compound; symmetry; functional; remark; result; expt.
Si2CO6; C2; MACE-MPA-0 (machine-learned potential); -; "VRH shear modulus G 68.38 GPa; Young's modulus (Voigt–Reuss–Hill average) 163.6 GPa"; -
SnGe4STe4; R3m; PET-OMat-S (machine-learned potential); -; "VRH shear modulus G 17.56 GPa; Young's modulus (Voigt–Reuss–Hill average) 44.03 GPa; single-crystal elastic constant C11 68.10 GPa; single-crystal elastic constant C12 21.72 GPa; single-crystal elastic constant C13 21.02 GPa; single-crystal elastic constant C33 29.19 GPa"; -
monoclinic Pd₂Ni₃; No. 12; PET-OMat-S (machine-learned potential); -; "VRH shear modulus G 61.40 GPa; Young's modulus (Voigt–Reuss–Hill average) 165.6 GPa; ν_VRH 0.348; aggregate compressional wave velocity V_P 5.096 km/s; transverse elastic wave velocity in the polycrystal 2.459 km/s; elastic Debye temperature θ_D 352.5 K"; -
zincblende GaP; No. 216; LDA; -; "VRH shear modulus G 56.39 GPa; Young's modulus (Voigt–Reuss–Hill average) 139.9 GPa; single-crystal elastic constant C11 142.9 GPa; single-crystal elastic constant C12 63.43 GPa; single-crystal elastic constant C44 71.31 GPa; ν_VRH 0.241"; shear modulus 55.3 GPa (isotropic average of measured elastic constants), Young's modulus 140 GPa, C11 143.9 GPa (zinc blende), C12 62 GPa, C44 70.47 GPa (single crystal, 300 K), Poisson's ratio 0.31 (single crystal)
trigonal Al₆AsP₂Sb₃; No. 157; GGA-PBEsol; -; "VRH shear modulus G 33.24 GPa; Young's modulus (Voigt–Reuss–Hill average) 84.99 GPa; largest normal-mode wavenumber at the simulation cell's Brillouin-zone center 406.3 cm^-1; ΔE_mix vs. P3m1 Al₂AsSb and P3m1 Al₂PSb -1.144 meV/atom"; -
rhombohedral PbAl₂SnO₆; No. 146; SevenNet-0 (machine-learned potential); -; "VRH shear modulus G 65.82 GPa; Young's modulus (Voigt–Reuss–Hill average) 170.7 GPa; single-crystal elastic constant C11 278.4 GPa; single-crystal elastic constant C12 115.3 GPa; single-crystal elastic constant C13 63.63 GPa; single-crystal elastic constant C33 233.8 GPa"; -
Ag3Al4; C2/m; MACE-MPA-0 (machine-learned potential); -; "VRH shear modulus G 26.46 GPa; Young's modulus (Voigt–Reuss–Hill average) 71.72 GPa"; -
Fe2Pt3Ni; P2/m; EAM (force field); -; "VRH shear modulus G 54.78 GPa; Young's modulus (Voigt–Reuss–Hill average) 151.3 GPa; ν_VRH 0.381; aggregate compressional wave velocity V_P 4.167 km/s; transverse elastic wave velocity in the polycrystal 1.827 km/s; elastic Debye temperature θ_D 262.9 K"; -
monoclinic ordered Al₀.₈Ga₀.₂As₀.₂Sb₀.₈; No. 8; PET-OMAD-S (machine-learned potential); -; "VRH shear modulus G 29.66 GPa; Young's modulus (Voigt–Reuss–Hill average) 75.00 GPa; largest normal-mode wavenumber at the simulation cell's Brillouin-zone center 331.2 cm^-1; ΔE_mix vs. Cm Ga₅AsSb₄ and Cm Al₅AsSb₄ 10.21 meV/atom; ν_VRH 0.264; empirical-model Hv 4.478 GPa"; -
hexagonal V₃TaNb₂C₆; No. 174; PET-OMAD-S (machine-learned potential); -; "VRH shear modulus G 108.2 GPa; Young's modulus (Voigt–Reuss–Hill average) 284.4 GPa; single-crystal elastic constant C11 377.0 GPa; single-crystal elastic constant C12 210.6 GPa; single-crystal elastic constant C13 143.2 GPa; single-crystal elastic constant C33 566.2 GPa"; -
orthorhombic MgZnSiO₄; No. 74; rigid-ion Morse (force field); -; "VRH shear modulus G 102.8 GPa; Young's modulus (Voigt–Reuss–Hill average) 261.1 GPa; ν_VRH 0.270; aggregate compressional wave velocity V_P 8.493 km/s; transverse elastic wave velocity in the polycrystal 4.766 km/s; elastic Debye temperature θ_D 744.8 K"; -
monoclinic TiSn₃S₄Te₃Se; No. 8; PET-OMat-S (machine-learned potential); -; "VRH shear modulus G 10.87 GPa; Young's modulus (Voigt–Reuss–Hill average) 27.26 GPa; largest normal-mode wavenumber at the simulation cell's Brillouin-zone center 328.3 cm^-1; ΔE_mix vs. R3m TiSn₃S₄Te₄ and R3m TiSn₃S₄Se₄ -5.672 meV/atom"; -
orthorhombic Sn₂Si₉Ge; No. 42; PET-MAD-S 1.6 (machine-learned potential); -; "VRH shear modulus G 35.94 GPa; Young's modulus (Voigt–Reuss–Hill average) 92.17 GPa; largest normal-mode wavenumber at the simulation cell's Brillouin-zone center 473.7 cm^-1; ΔE_mix vs. Fmm2 SnSi₃ and Fmm2 Si₃Ge 4.943 meV/atom; ν_VRH 0.282; empirical-model Hv 5.427 GPa"; -
W2MoSi4Ge2; C2; PET-OMat-S (machine-learned potential); -; "VRH shear modulus G 114.3 GPa; Young's modulus (Voigt–Reuss–Hill average) 285.9 GPa; ν_VRH 0.251; aggregate compressional wave velocity V_P 6.054 km/s; transverse elastic wave velocity in the polycrystal 3.491 km/s; elastic Debye temperature θ_D 476.7 K"; -
Ba2Pd4BiAs3; I4mm; SevenNet-0 (machine-learned potential); -; "VRH shear modulus G 10.59 GPa; Young's modulus (Voigt–Reuss–Hill average) 28.84 GPa; largest normal-mode wavenumber at the simulation cell's Brillouin-zone center 201.2 cm^-1; ΔE_mix vs. P4/mmm BaPd₂As₂ and P4/mmm BaPd₂Bi₂ 19.27 meV/atom; ν_VRH 0.362"; -
monoclinic Sn₃Ge₂Si₄C₃; No. 8; MACE-MPA-0 (machine-learned potential); doubtful: it relaxed to a cell whose proportions differ from the given one's by over 8%; "VRH shear modulus G 27.64 GPa; Young's modulus (Voigt–Reuss–Hill average) 73.91 GPa; largest normal-mode wavenumber at the simulation cell's Brillouin-zone center 603.8 cm^-1; ΔE_mix vs. Cm Ge₅Si₄C₃ and Cm Sn₅Si₄C₃ 3.788 meV/atom"; -
cubic Mg₂CuAuF₆; No. 225; PET-MAD-S 1.6 (machine-learned potential); -; "VRH shear modulus G 38.85 GPa; Young's modulus (Voigt–Reuss–Hill average) 102.7 GPa; largest normal-mode wavenumber at the simulation cell's Brillouin-zone center 562.0 cm^-1; ν_VRH 0.322; aggregate compressional wave velocity V_P 4.985 km/s; transverse elastic wave velocity in the polycrystal 2.557 km/s"; -
Al3In5N4P4; Cm; SevenNet-l3i5 (machine-learned potential); -; "VRH shear modulus G 29.78 GPa; Young's modulus (Voigt–Reuss–Hill average) 80.02 GPa; largest normal-mode wavenumber at the simulation cell's Brillouin-zone center 579.3 cm^-1; ΔE_mix vs. R3m Al₂NP and R3m In₂NP 15.09 meV/atom"; -
monoclinic In₆SbAs₄P; No. 8; MACE-MPA-0+D3(BJ) (machine-learned potential); -; "VRH shear modulus G 21.71 GPa; Young's modulus (Voigt–Reuss–Hill average) 57.83 GPa; largest normal-mode wavenumber at the simulation cell's Brillouin-zone center 309.7 cm^-1; ΔE_mix vs. Cmc21 In₃As₂P and Cmc21 In₃SbAs₂ 4.617 meV/atom; ν_VRH 0.332; empirical-model Hv 3.279 GPa"; -
cubic ordered Si₀.₂₅Ge₀.₇₅C; No. 215; GFN1-xTB (tight binding); -; "VRH shear modulus G 116.1 GPa; Young's modulus (Voigt–Reuss–Hill average) 284.7 GPa; ΔE_mix vs. F4̄3m SiC and F4̄3m GeC -57.53 meV/atom; ν_VRH 0.226; empirical-model Hv 17.53 GPa; aggregate compressional wave velocity V_P 8.054 km/s"; -
rhombohedral ordered Sn₀.₅Ge₀.₅Se₀.₅Te₀.₅; No. 160; LDA; -; "VRH shear modulus G 30.73 GPa; Young's modulus (Voigt–Reuss–Hill average) 75.32 GPa; single-crystal elastic constant C11 102.6 GPa; single-crystal elastic constant C12 23.33 GPa"; -
orthorhombic Fe₂CoCu; No. 47; SevenNet-0 (machine-learned potential); doubtful: it relaxed to a cell whose proportions differ from the given one's by over 8%; "VRH shear modulus G 39.12 GPa; Young's modulus (Voigt–Reuss–Hill average) 108.9 GPa"; -
orthorhombic NbW₂Mo₂; No. 69; MACE-MPA-0 (machine-learned potential); -; "VRH shear modulus G 114.3 GPa; Young's modulus (Voigt–Reuss–Hill average) 305.4 GPa"; -
cubic ordered Si₀.₅Sn₀.₁₂₅Ge₀.₃₇₅; No. 221; GFN1-xTB (tight binding); -; "VRH shear modulus G 41.83 GPa; Young's modulus (Voigt–Reuss–Hill average) 111.2 GPa; ν_VRH 0.330; aggregate compressional wave velocity V_P 5.769 km/s; transverse elastic wave velocity in the polycrystal 2.909 km/s; elastic Debye temperature θ_D 364.9 K"; -
orthorhombic WTiO₄; No. 44; PET-OMat-S (machine-learned potential); -; "VRH shear modulus G 24.21 GPa; Young's modulus (Voigt–Reuss–Hill average) 67.81 GPa; ν_VRH 0.401; aggregate compressional wave velocity V_P 5.806 km/s; transverse elastic wave velocity in the polycrystal 2.365 km/s; elastic Debye temperature θ_D 299.2 K"; -
trigonal MgCdZnTe₃; No. 156; MACE-MPA-0 (machine-learned potential); -; "VRH shear modulus G 14.06 GPa; Young's modulus (Voigt–Reuss–Hill average) 37.48 GPa; single-crystal elastic constant C11 59.40 GPa; single-crystal elastic constant C12 28.00 GPa; single-crystal elastic constant C13 22.92 GPa; single-crystal elastic constant C33 68.93 GPa"; -
monoclinic CdZn₅TeS₂Se₃; No. 8; Stillinger-Weber (force field); -; "VRH shear modulus G 35.01 GPa; Young's modulus (Voigt–Reuss–Hill average) 91.51 GPa; largest normal-mode wavenumber at the simulation cell's Brillouin-zone center 425.0 cm^-1; ΔE_mix vs. Cm CdZn₅S₃Se₃ and Cm CdZn₅Te₃Se₃ 12.57 meV/atom; ν_VRH 0.307; aggregate compressional wave velocity V_P 4.966 km/s"; -
cubic Ta₆AuSb; No. 200; SevenNet-0 (machine-learned potential); doubtful: the cell is unstable against strain in DFT; "VRH shear modulus G 62.51 GPa; Young's modulus (Voigt–Reuss–Hill average) 171.2 GPa; ν_VRH 0.369; aggregate compressional wave velocity V_P 4.371 km/s; transverse elastic wave velocity in the polycrystal 1.992 km/s; elastic Debye temperature θ_D 252.7 K"; -
rhombohedral KBiO₃; No. 148; PBEsol+D3; -; "VRH shear modulus G 23.79 GPa; Young's modulus (Voigt–Reuss–Hill average) 62.80 GPa; single-crystal elastic constant C11 120.5 GPa; single-crystal elastic constant C12 68.50 GPa; single-crystal elastic constant C13 27.71 GPa; single-crystal elastic constant C33 71.16 GPa"; -
cubic diamond (C); -; MACE-MPA-0 (machine-learned potential); -; "VRH shear modulus G 401.3 GPa; Young's modulus (Voigt–Reuss–Hill average) 877.0 GPa; single-crystal elastic constant C11 738.1 GPa; single-crystal elastic constant C12 169.2 GPa; single-crystal elastic constant C44 505.3 GPa; ν_VRH 0.093"; shear modulus 520 GPa (diamond), Young's modulus 1000 GPa (diamond, type IIa), C11 1076 GPa (diamond, single crystal, 293 K, ultrasonic), C12 125 GPa (diamond, single crystal, 298 K, adiabatic), C44 577 GPa (cubic, single crystal), Poisson's ratio 0.07 (diamond, CVD)
ZrGe2Si3O12; P1; GGA-PBEsol; -; "VRH shear modulus G 17.76 GPa; Young's modulus (Voigt–Reuss–Hill average) 42.72 GPa; largest normal-mode wavenumber at the simulation cell's Brillouin-zone center 1094 cm^-1; ν_VRH 0.203; aggregate compressional wave velocity V_P 3.774 km/s; transverse elastic wave velocity in the polycrystal 2.304 km/s"; -
monoclinic ordered H₂Mg₀.₅Cd₀.₅O₂; No. 12; PBE+D3(BJ); -; "VRH shear modulus G 31.99 GPa; Young's modulus (Voigt–Reuss–Hill average) 80.00 GPa; largest normal-mode wavenumber at the simulation cell's Brillouin-zone center 3727 cm^-1; ΔE_mix vs. P3̄m1 H₂CdO₂ and P3̄m1 H₂MgO₂ 13.39 meV/atom; ν_VRH 0.251"; -